First-principles data

TaTiO4 [P-421m] by PBEsol => largest single-site spin moment (m<sub>max</sub>) 0.563 μ_B
BaSrZrTiO<sub>6</sub> [Pmm2], +4.5% equibiaxial strain in (001), other strain components zero by rigid-ion Morse (force field) (remark: doubtful) => ΔE vs. the undeformed cell 60.95 meV atom⁻¹, mean in-plane stress σ<sub>∥</sub> (positive = tensile) 14.02 GPa
Ti<sub>3</sub>Nb<sub>2</sub>N<sub>5</sub> [R-3m], -0.8% biaxial strain parallel to (10-10) by PET-OMAD-S (machine-learned potential) => atomic volume 9.7 Å^3/atom
Nb2CSi [Pmmn] by PBEsol => average DOS within approximately ±0.2 eV of the Fermi level 0.551 states/eV per atom
In<sub>3</sub>AlNSb<sub>3</sub> [Pmm2], +1% equibiaxial strain in (001), other strain components zero by PBE+D3(BJ) => average DOS within approximately ±0.2 eV of the Fermi level 0.197 states/eV per atom, ΔE vs. the undeformed cell 2.024 meV atom⁻¹, mean in-plane stress σ<sub>∥</sub> (positive = tensile) 1.157 GPa
Si2N2O [Cmc21], +2.4% uniaxial strain along [010] by PBE => atomic volume 12.4 Å^3/atom [measured: unstrained Si2N2O (Cmc21): volume = 11.82 Å³/atom (diffraction)]
PtNi<sub>3</sub>Si<sub>4</sub> [R3] by r²SCAN => heat of formation -0.32 eV per atom
Sn2BiTaO6 [Fm-3m] by PBE (remark: doubtful: the gap is so narrow that the bands may be inverted) => hole effective mass m<sub>h</sub>* harmonically averaged over directions 0.321 m₀
TaNbAsP [Imm2], uniaxial ε_[010] = +1.6%, ε<sub>⊥</sub> = 0 by PBEsol => theoretical energy gap 0.00 eV
B20 RuGe [P2<sub>1</sub>3] by r²SCAN => m.p. 1506 K [measured: melting point = 1500 °C (approximate)]
Y<sub>2</sub>Si<sub>3</sub>As<sub>4</sub>O<sub>3</sub> [P-42<sub>1</sub>m] by SevenNet-0 (machine-learned potential) => G<sub>Hill</sub> 16.86 GPa, Hill-averaged Young's modulus 46.06 GPa, C<sub>11</sub> 92.12 GPa, C<sub>12</sub> 46.52 GPa, C<sub>13</sub> 47.94 GPa, C<sub>33</sub> 60.46 GPa
rock-salt aluminum arsenide [Fm-3m] by PET-OMat-S (machine-learned potential) => atomic volume 18.7 Å^3/atom [measured: AlAs (F-43m): volume = 22.67 Å³/atom (diffraction)]
aluminum antimonide (AlSb), -0.5% [111] uniaxial strain by MACE-MPA-0 (machine-learned potential) => atomic volume 29.8 Å^3/atom [measured: unstrained AlSb (F-43m): volume = 28.86 Å³/atom (diffraction)]
KLi7O4 [P-43m] by MACE-MPA-0 (machine-learned potential) => heat of formation -1.61 eV per atom
2H delafossite silver indium oxide, -2% biaxial strain parallel to (0001) by PBE => atomic volume 14.9 Å^3/atom [measured: unstrained AgInO2 (R-3m): volume = 14.63 Å³/atom (diffraction)]
Cu2InAlO4 [C2/m] by RPBE => heat of formation -1.40 eV per atom
PtVSe4 [C2/m, #12], under biaxial strain of -1.2% in the (100) plane by PBE+D3(BJ) => maximum first-shell bond length around platinum 2.533 Å, (100) out-of-plane strain 1.375 %
In<sub>2</sub>GaAlAs<sub>3</sub>P [Cm] by PBEsol => electron effective mass 0.04 m₀
BaSrHf2O6 [P4/mmm] by vdW-DF (remark: doubtful) => hole effective mass m<sub>h</sub>* harmonically averaged over directions 1.237 m₀
GeInSbS<sub>4</sub> [I-4m2] by PBE => ρ<sub>calc</sub> 4.573 g/cm3, mean distance to the closest neighbouring atom 2.664 Å, length of lattice vector a 5.448 Å, c lattice constant 10.71 Å, average distance from the In site to its 6 nearest neighbors 2.694 Å
Rb<sub>3</sub>MnF<sub>7</sub> [P4/mbm] by PBE+U => atomic volume 18.4 Å^3/atom [measured: volume = 17.35 Å³/atom (diffraction)]
CdZnSn2Sb4 [I-4], -3% uniaxial strain along [100] by LDA => theoretical energy gap 0.00 eV
KFeF3 [I4/mcm] by PBEsol+U (remark: doubtful: the run may have ended in a false, metastable or unconverged electronic or spin state) => average DOS within approximately ±0.2 eV of the Fermi level 0.810 states/eV per atom, spin polarisation near the Fermi level -100 %
MgCu2Se2 [P-4m2], +1% uniaxial strain along [100] by rSCAN => ΔE vs. the undeformed cell 0.415 meV atom⁻¹, uniaxial stress σ (positive in tension) 0.592 GPa
Pb<sub>2</sub>TiSnO<sub>6</sub> [P4/mmm] by PBEsol => atomic volume 12.8 Å^3/atom
MoSe2, sheet, +1.2% uniaxial strain in its plane, at right angles to a shortest lattice vector by PBE => mean distance to the closest neighbouring atom 2.543 Å, height difference Δz between the highest and lowest atoms 3.328 Å, shortest Se–neighbor distance in the first coordination shell 2.543 Å, maximum first-shell bond length around selenium 2.553 Å, transverse in-plane strain ε<sub>trans</sub> -0.256 %
Sn<sub>6</sub>S<sub>5</sub>Se [Amm2], -1% biaxial strain parallel to (001) by rev-vdW-DF2 => maximum first-shell bond length around tin 2.962 Å, (001) out-of-plane strain 0.445 %
InGa<sub>2</sub>AlO<sub>6</sub> [R3], -1% biaxial strain parallel to (0001) by PBE => (0001) out-of-plane strain 0.722 %
HfZr<sub>3</sub>O<sub>8</sub> [Amm2], -1% biaxial strain parallel to (001) by PBE => length of lattice vector a 3.579 Å, unit-cell edge length b 7.154 Å, c lattice constant 10.58 Å, ρ<sub>calc</sub> 7.111 g/cm3, mean distance to the closest neighbouring atom 2.064 Å, shortest Hf–neighbor distance in the first coordination shell 2.054 Å
LaNbSe<sub>4</sub> [P-4m2], P = 4.5 GPa by PET-MAD-S 1.6 (machine-learned potential) => atomic volume 24.5 Å^3/atom
ilmenite CdSnO3 [R-3] by PBE+rVV10L (remark: doubtful: it includes the strain energy of another functional's geometry) => heat of formation -1.53 eV per atom
TiSiC<sub>2</sub> [P6<sub>3</sub>mc], -1.5% [0001] uniaxial strain by PBE => total (electronic + ionic) dielectric constant 19.1